Calculated properties

At the r2SCAN+rVV10 level, Ba2HfMnO6 (Fm-3m) (remark: not the ground state) shows a mean atomic volume of 12.9 Å^3/atom.
According to DFT (PBEsol), hexagonal MgZr₃ (P6̄m2, no. 187) has a mean atomic volume of 22.3 Å^3/atom.
According to r2SCAN meta-GGA, monoclinic Li₂Ga₂SeTe₃ (C2, no. 5) has an average distance from the Li site to its 4 nearest neighbors of 2.716 angstrom.
According to HSE06 hybrid DFT, cubic Li₃SO₄F (P4̄3m, no. 215) has a heat of formation of -2.11 eV/atom.
At the HSE06 hybrid DFT level, monoclinic PbZn₃Hg₂S₅Se (Cm, no. 8) shows a calculated band gap of 1.54 eV.
At the MACE-MPA-0 (machine-learned potential) level, Mn2Ge2STe3 (R3m) (remark: not the ground state) shows a heat of formation of -0.15 eV/atom.
At the r2SCAN meta-GGA level, pyrite-type GeN2 (Pa-3) (at 20 GPa) shows a mean atomic volume of 8.0 Å^3/atom.
According to DFT-LDA, tetragonal SrCoSi₆ (P4/mmm, no. 123) (cell parameters taken from SrCoAl₆) (remark: doubtful: a control may not isolate what it is meant to, or may not be quite as described) has a D(E) averaged from about 0.2 eV below to about 0.2 eV above E_F of 0.344 states/eV per atom.
At the r2SCAN+D3(BJ) level, hexagonal CsRbLa₂O₄ (P6̄m2, no. 187) (remark: without LO-TO splitting) shows a maximum zone-center phonon frequency (no LO-TO splitting) of 439 cm-1.
At the r2SCAN+D3(BJ) level, rhombohedral Bi₃SbSe₂Te₄ (R3m, no. 160) (-1.5% [11̄00] uniaxial strain) shows a mean lateral strain ε_lat of 0.517 %.
At the r2SCAN meta-GGA level, HfTi2AlB (P4/mmm) (on the lattice of HfTi2InB) shows a wavenumber of the lowest-lying optical phonon at the Brillouin zone centre (negative if imaginary) of 154.7 cm-1.
According to DFT-LDA, Te2O2I7F (P1) (remark: doubtful) has a hole eff. mass (directional harmonic avg.) of 0.961 m_e.
According to DFT (PBEsol), orthorhombic HfNiGe (Pnma, no. 62) has a D(E) averaged from about 0.4 eV below to about 0.4 eV above E_F of 0.396 states/eV per atom.
According to optB86b-vdW, monoclinic BaSrPtI (P2₁/m, no. 11) has a D(E) averaged from about 0.2 eV below to about 0.2 eV above E_F of 0.393 states/eV per atom.
As measured, GaAl3N4 (alloy, P63mc) has a band gap of 5.2 eV (film, doped, 295 K, photoluminescence). According to r2SCAN meta-GGA, GaAl3N4 (R3m) has a calculated E_g^dir of 3.684 eV.
According to DFT (PBEsol), orthorhombic Mg₅SSe₄ (Immm, no. 71) (+3.6% [010] uniaxial strain) (remark: without LO-TO splitting) has a maximum zone-center phonon frequency (no LO-TO splitting) of 322 cm-1.
When KF2H (I4/mcm) is measured, the volume is 13.68 Å³/atom (diffraction). According to PET-MAD-S 1.6 (machine-learned potential), hexagonal KF₂H (P6₃/mmc, no. 194) has a mean atomic volume of 16.9 Å^3/atom.
According to r2SCAN meta-GGA, hexagonal LuCuGe (P6₃mc, no. 186) has a mean atomic volume of 17.6 Å^3/atom.
At the Stillinger-Weber (force field) level, tetragonal Cd₃ZnTe₄ (I4̄2m, no. 121) shows a wavenumber of the lowest-lying optical phonon at the Brillouin zone centre (negative if imaginary) of 77.08 cm-1.
At the r2SCAN meta-GGA level, orthorhombic CsBi₂F₇ (Cmmm, no. 65) (remark: without LO-TO splitting) shows a maximum zone-center phonon frequency (no LO-TO splitting) of 451 cm-1.
At the DFT (PBEsol) level, orthorhombic Zr₂W₂C₃ (Imm2, no. 44) (cell parameters taken from Ti₂W₂C₃) shows a D(E) averaged from about 0.2 eV below to about 0.2 eV above E_F of 0.370 states/eV per atom.
At the DFT (PBEsol) level, tetragonal MgLi₂SiTe₄ (I4̄2m, no. 121) shows a mean atomic volume of 29.6 Å^3/atom.
According to r2SCAN meta-GGA, hexagonal KLuO₂ (P6₃/mmc, no. 194) (remark: without LO-TO splitting) has a maximum zone-center phonon frequency (no LO-TO splitting) of 511 cm-1.
At the r2SCAN meta-GGA level, LaNiCuGa (R3m) shows a mean atomic volume of 18.9 Å^3/atom.
According to DFT (PBEsol), tetragonal TiMoSb (I4mm, no. 107) has a ρ(300 K) of 48.3 μΩ·cm.
At the DFT-LDA level, monoclinic Sb₃AlNAs₃ (Cm, no. 8) (cell parameters taken from In₃AlNAs₃) shows a D(E) averaged from about 0.2 eV below to about 0.2 eV above E_F of 0.408 states/eV per atom.
According to BEEF-vdW, monoclinic Li₄Sr₃SnGeN₆ (Cm, no. 8) (remark: doubtful) has a hole eff. mass (directional harmonic avg.) of 1.175 m_e.
At the r2SCAN meta-GGA level, rhombohedral HgBe₃S₃Se (R3m, no. 160) (-1% [112̄0] uniaxial strain) shows an energy difference ΔE with respect to the unstrained lattice of 0.589 meV/atom and a stress along the uniaxial loading direction (positive for tension) of -1.083 GPa.
According to DFT (PBEsol), YSi2 (P6/mmm) (+3.6% uniaxial strain along [1-100], other dimensions held) (remark: doubtful) has an energy difference ΔE with respect to the unstrained lattice of 6.244 meV/atom.
According to BEEF-vdW, Ru6GeSi2 (P-6) has a mean atomic volume of 14.1 Å^3/atom.
At the r2SCAN+D3(BJ) level, Lu2Si2S7 (C2/m) (remark: doubtful: it includes the strain energy of another functional's geometry) shows a heat of formation of -1.39 eV/atom.
At the EAM (force field) level, tetragonal Pt₃Ni₂Au (P4/mmm, no. 123) shows a wavenumber of the lowest-lying optical phonon at the Brillouin zone centre (negative if imaginary) of 52.22 cm-1.